DFT results

formula & space group & case & functional & remark & result & measured \\
\hline
trigonal ordered Sn$_{0.5}$Si$_{0.125}$Ge$_{0.375}$ & P3m1, #156 & biaxially strained by +1.5% in the (0001) plane & GFN1-xTB (tight binding) & - & E$_{strained}$ − E$_{unstrained}$ 3.759 meV/atom; mean in-plane normal stress in the tension-positive convention 1.343 GPa & - \\
monoclinic LiSbSe$_2$ & Cm, #8 & - & MACE-MPA-0+D3(BJ) (machine-learned potential) & - & Voigt–Reuss–Hill shear modulus 18.61 GPa; Young's modulus (Voigt–Reuss–Hill average) 48.13 GPa; Poisson's ratio (Voigt–Reuss–Hill average) 0.293; longitudinal wave velocity of the polycrystalline aggregate 3.486 km/s; v$_t$ (polycrystal) 1.886 km/s; θ$_D$ from elastic constants 221.2 K & - \\
cubic ClTl & Pm$\bar{3}$m, #221 & - & PET-MAD-S 1.6 (machine-learned potential) & - & heat of formation -1.20 eV per atom & formation enthalpy -204.1 kJ/mol, or -1.058 eV/atom (298 K) \\
hexagonal Al$_2$GaInN$_4$ & P$\bar{6}$m2, #187 & - & GGA-PBEsol & - & electron band mass 0.17 mₑ & - \\
monoclinic C$_4$Ta$_3$V & P2$_1$/m, #11 & biaxially strained by -1% in the (001) plane & GGA-PBEsol & - & average volume per atom 10.3 Å³ per atom & - \\
Sn2SSe3 & P3m1 & on the lattice of W2SSe3 & PBE+D3(BJ) & - & calculated band gap E$_g$ 0.00 eV & - \\
monoclinic Hf$_3$S$_5$Se$_3$Zr & Cm, #8 & biaxially strained by +0.5% in the (100) plane & PBE+D3(BJ) & - & directionally averaged hole effective mass (harmonic mean) 0.365 mₑ; E$_{strained}$ − E$_{unstrained}$ 0.571 meV/atom; mean in-plane normal stress in the tension-positive convention 0.774 GPa & - \\
B2AsSb & P-4m2 & - & MACE-MPA-0 (machine-learned potential) & without LO-TO splitting & highest Γ-point phonon frequency 492 1/cm & - \\
alpha-cristobalite O$_2$Si & - & +4.5% shear, axes [001] and [100] & LDA & - & lowest zone-center optical phonon frequency (negative if imaginary) 42.81 1/cm; mean high-frequency relative permittivity 2.318; directionally averaged long-wavelength refractive index 1.523 & unstrained O2Si (P43212): electronic permittivity 2.202 (along c); unstrained O2Si (low-cristobalite, P41212): refractive index 1.484 (at 589 nm, 298 K, synthetic, mean index, white light, immersion) \\
Mg2Zn3O5 & Imm2 & - & GGA-PBEsol & - & directionally averaged hole effective mass (harmonic mean) 1.207 mₑ & - \\
antifluorite Na$_2$Se & - & biaxially strained by +1% in the (110) plane & GLLB-SC & - & calculated band gap E$_g$ 4.75 eV & - \\
orthorhombic ordered Hf$_{0.25}$Ti$_{0.75}$Si & Pmmm, #47 & - & GGA-PBEsol & - & heat of formation -0.57 eV per atom & - \\